PBEsol gives SrZn2As2 (I4/mmm, no. 139) an enthalpy of formation of -0.59 eV atom⁻¹.
When unstrained NiSi (Pnma) is measured, the volume is 12.10 Å³/atom (diffraction). PBEsol predicts that MnP-type nickel monosilicide (Pnma, no. 62) (-1% uniaxial strain along [001]) has a V/N of 11.8 A^3/atom.
HSE03 predicts that LaMn2Ge2N (Cmmm, no. 65) (+2% biaxial strain in the (001) plane, other dimensions held) has a calculated band gap of 0.00 eV.
PBEsol+D3(BJ) predicts that In3NP2 (Imm2) has a V/N of 21.5 A^3/atom.
PBEsol gives ordered Sr0.5Ca0.5GeSe2 (P2/m, no. 10) (-1.2% biaxial strain in the (001) plane) a calculated minimum direct band gap of 1.324 eV.
r2SCAN+rVV10 gives GeSb4Se7 (P-3m1, no. 164) (remark: without LO-TO splitting) a highest Γ-point phonon frequency of 212 cm^-1.
PBEsol predicts that CuGa3As2Te2 (P-4m2, no. 115) (+0.5% biaxial strain in the (110) plane) has a lowest zone-center optical phonon frequency (negative if imaginary) of 48.03 cm^-1.
r2SCAN+SOC predicts that ZrNbAs (I4/mmm, no. 139) (on the lattice of ZrNbSb) has a density of states within about 0.2 eV of the Fermi energy of 0.539 states/eV per atom.
r²SCAN gives Sc2MnFeAu8 (I4/mmm, no. 139) (remark: without LO-TO splitting) a highest Γ-point phonon frequency of 249 cm^-1.
HSEsol predicts that Mn2Pd3Cu (P4/mmm) (remark: doubtful: it relaxed to a cell whose proportions differ from the given one's by over 8%) has a calculated band gap of 0.00 eV.
PBEsol predicts that Pb2SnSSe2 (Imm2, no. 44) (remark: doubtful: it relaxed to a cell whose proportions differ from the given one's by over 8%) has a V/N of 26.7 A^3/atom.
BEEF-vdW predicts that SnGe5N8 (F-43m) has a V/N of 10.9 A^3/atom.
In experiments on unstrained LuTaO4 (P2/c), the volume is 11.92 Å³/atom (diffraction). PBEsol gives fergusonite lutetium orthotantalate (C2/c, no. 15) (-1.6% biaxial strain in the (001) plane) a V/N of 11.5 A^3/atom.
LDA gives ordered In0.75Ga0.25Te0.25Se0.75 (Pm, no. 6) (remark: doubtful: it relaxed to a cell whose proportions differ from the given one's by over 8%) a V/N of 25.1 A^3/atom.
BEEF-vdW predicts that Au2AgIn2Sn (P-4m2, no. 115) has a density of states within about 0.2 eV of the Fermi energy of 0.345 states/eV per atom.
r²SCAN predicts that CaLaCoGa (F-43m, no. 216) (remark: not the ground state) has a V/N of 24.4 A^3/atom.
HSE06 predicts that ScGeO (P4/nmm) has a V/N of 14.2 A^3/atom.
LDA gives Pd2Au2Zn (I4/mmm, no. 139) an enthalpy of formation of -0.31 eV atom⁻¹.
PBEsol predicts that RbCd2BO3Cl2 (R32, no. 155) has a θD from the mean sound velocity of 185.3 K.
BLYP gives Hf3VN4 (Pmmm, no. 47) (remark: doubtful) a V/N of 11.5 A^3/atom.
vdW-DF3-opt2 predicts that Ca2Pb3O8 (C2/m, no. 12) (at 10 GPa) has a calculated minimum direct band gap of 1.575 eV.
HSE06+D3(BJ) predicts that tantalum(IV) fluoride (TaF4) (I4/mmm, no. 139) (-3% biaxial strain in the (001) plane, other dimensions held) has a lowest zone-center optical phonon frequency (negative if imaginary) of 103.8 cm^-1.
PBEsol predicts that AlPS4 (I-4) (-3% biaxial strain in the (001) plane) has an elastic strain energy of 2.581 meV atom⁻¹ and a mean in-plane stress (negative in compression) of -0.628 GPa.
HSE06 gives ordered K0.5Na0.5AuS (Amm2, no. 38) an effective mass of electrons of 0.67 m_e.
r²SCAN gives SrFe2O6 (P-31m, no. 162) (on the lattice of SrRu2O6) a lowest zone-center optical phonon frequency (negative if imaginary) of 111.2 cm^-1.
MACE-MPA-0 (machine-learned potential) predicts that ordered LiGa0.5Al0.5SeS (C2, no. 5) has a lowest zone-center optical phonon frequency (negative if imaginary) of 89.22 cm^-1.
r²SCAN gives CaBi (P63/mmc) (+1.6% biaxial strain in the (0001) plane) a density of states within about 0.2 eV of the Fermi energy of 0.338 states/eV per atom, an avg. Fermi velocity vF of 7.556 10⁵ m/s and a mean in-plane stress (negative in compression) of 1.266 GPa.
HSE06 gives RbBaSbCl6 (P312) a lowest zone-center optical phonon frequency (negative if imaginary) of 14.15 cm^-1.
HSE06 predicts that In2Ga2N3Sb (Pm, no. 6) has a calculated band gap of 0.00 eV.
HISS predicts that WRhCu4 (F-43m, no. 216) has a V/N of 12.2 A^3/atom.
PBEsol gives BaAu3 (R-3m) a bulk modulus of 61 GPa.
r2SCAN+D4 gives K2CuBi (Cmcm) a lowest zone-center optical phonon frequency (negative if imaginary) of -27.59 cm^-1, an average high-frequency dielectric constant of 6.978 and a long-wavelength index of refraction (isotropic average) of 2.642.